DFT results

crystal & space group & case & functional & remark & result & lab value \\
\hline
Cu₂AuIn & P4/mmm & - & PET-OMat-S (machine-learned potential) & - & volume 15.8 Å3/atom & - \\
ordered AuInTe₀.₂₅Se₁.₇₅ & Pm & - & DFT-PBEsol & - & lattice parameter along the a axis 7.793 Å; unit cell dimension b 8.248 Å; c-axis length 7.914 Å; density 7.041 g cm⁻³; ⟨dNN⟩ 2.487 Å; cell angle beta (conventional cell) 116.7 degrees & - \\
L21 MnFe₂Si & - & - & MS-B86bl & - & spin polarization near the Fermi level 99.96 % & - \\
Ti₂Ag₃ & I4/mmm & at 10 GPa & hybrid DFT (HSE06) & - & calculated E_gap 0.00 eV & - \\
Cr₆SnPb & Pm-3 & - & DFT (r2SCAN) & - & density of states N(E) averaged over approximately EF ± 0.2 eV 0.990 states/eV per atom & - \\
V₆NO & R-3 & - & DFT-PBEsol & doubtful: the cell is unstable against strain in DFT & elastic stiffness coefficient c11 252.0 GPa; elastic stiffness coefficient c12 268.2 GPa; elastic stiffness coefficient c13 166.2 GPa; elastic stiffness coefficient c33 386.3 GPa; elastic stiffness coefficient c44 -30.92 GPa & - \\
molybdenum(IV) telluride & C2/m & - & PET-MAD-S 1.6 (machine-learned potential) & doubtful: it includes the strain energy of another functional's geometry & formation energy -0.30 eV atom⁻¹ & MoTe2 (P21/m): formation enthalpy -84 kJ/mol (powder, 298.15 K, quoted from O'Hare and Hope) \\
FeV₂InN & P4/mmm & - & DFT-PBEsol & - & transverse sound velocity vt of the polycrystalline aggregate 3.482 km/s; ΘD (elastic) 503.7 K & - \\
Ca₂CoZnO₆ & C2/m & on the lattice of Ca2IrZnO6 & DFT (r2SCAN) & - & magnetization M 0.30 μB per atom & - \\
ordered Sc₀.₆In₀.₄N & Immm & +1.5% biaxial strain in the (100) plane & DFT (r2SCAN) & - & static εr 50.3 & - \\
NbMo₂SiN₂ & P4mm & - & DFT-PBEsol & - & formation energy -0.33 eV atom⁻¹ & - \\
wurtzite zinc monoselenide & - & +3% uniaxial strain along [11-20] & SOGGA11 & - & me* 0.14 m_e & unstrained ZnSe (F-43m): electron mass 0.13 m_e \\
TaSiP & P4/nmm & - & SevenNet-l3i5 (machine-learned potential) & - & volume 15.3 Å3/atom & - \\
Y4CuAuZn2 & Pmm2 & - & SOGGA & - & density of states N(E) averaged over approximately EF ± 0.2 eV 0.749 states/eV per atom & - \\
SiSe2 & Ibam & -0.75% uniaxial strain along [100] & HSE06+D3 & - & volume 29.9 Å3/atom & unstrained SiSe2 (Ibam): volume 28.25 Å³/atom (diffraction) \\
GaB₃N₄ & Imm2 & - & GFN1-xTB (tight binding) & doubtful: it relaxed to a cell whose proportions differ from the given one's by over 8% & volume 11.7 Å3/atom & - \\
GdOH & R-3m & +1.5% biaxial strain in the (0001) plane & hybrid DFT (HSE06) & - & magnetization M 2.33 μB per atom & - \\
Sc₅Ni & C2/m & - & MS-B86bl & doubtful: it includes the strain energy of another functional's geometry & formation energy -0.11 eV atom⁻¹ & - \\
TiPt₃Al₅ & Imm2 & +2% uniaxial strain along [100] & PET-OMAD-S (machine-learned potential) & - & volume 17.4 Å3/atom & - \\
Ca2ZnWO6 & R3 & - & DD-RSH-CAM & - & calculated direct gap Eg,dir 5.793 eV & - \\
lanthanum vanadium trioxide & Imma & - & hybrid DFT (HSE06) & - & magnetization M 0.00 μB per atom & - \\
KHTeO3 & P-1 & - & hybrid DFT (HSE06) & - & calculated E_gap 4.55 eV & - \\
Co₂Ag₂Cu₃ & R3m & at 6 GPa & DFT-PBEsol & - & relative change in volume ΔV/V0 -3.420 % & - \\
ordered HfRhGa₀.₅Al₀.₅ & P-6m2 & - & DFT-PBEsol & - & formation energy -0.76 eV atom⁻¹ & - \\
ordered Ba₁.₅Ca₀.₅IrO₄ & P-3m1 & - & DFT (r2SCAN) & - & density of states N(E) averaged over approximately EF ± 0.4 eV 0.223 states/eV per atom; spin polarization near the Fermi level 22.60 %; maximum spin magnetic moment on a single atom 0.498 μ_B & - \\
C₅H₄N₂O₃S₂ & P-1 & at 1.5 GPa & HSE06+D3(BJ) & - & calculated direct gap Eg,dir 3.188 eV & - \\
In2Cu3SnSb3 & Cm & - & DFT (r2SCAN) & - & volume 22.4 Å3/atom & - \\
rock-salt uranium monoantimonide & - & - & DFT (LDA) & - & volume 27.6 Å3/atom & volume 29.66 Å³/atom (diffraction) \\
AuGaOS & P2₁/c & - & DFT (r2SCAN) & - & average Au-site bond length (6 nearest neighbors) 2.772 Å & - \\
Rb₆GaBAs₄ & C2 & - & PET-MAD-S 1.6+D3(BJ) (machine-learned potential) & without LO-TO splitting & highest Γ-point phonon frequency 976 1/cm & - \\
La₂ZnPtO₆ & P2₁/c & - & MACE-MPA-0 (machine-learned potential) & - & lowest zone-centre optic mode frequency (negative when imaginary) 67.40 1/cm & - \\
Fe₄PtPdNi₂ & Cmmm & at 10 GPa & DFT (LDA) & - & volume 11.2 Å3/atom & - \\